Task: estimate the rSCAN result for V₂CGe (#194).
Answer: cell volume per atom 11.7 Å3/atom

Task: estimate the DFT (r2SCAN) result for BiPO4 (Cmcm).
Answer: cell volume per atom 13.4 Å3/atom
Experimentally, BiPO4 (P21/m) has a volume of 13.44 Å³/atom (diffraction).

Task: estimate the r2SCAN+SOC result for TaRu₃ (#221).
Answer: cell volume per atom 14.5 Å3/atom

Q: What does PET-OMat-S (machine-learned potential) give for LiCu₂Ni (#123)?
A: The cell volume per atom is 11.4 Å3/atom.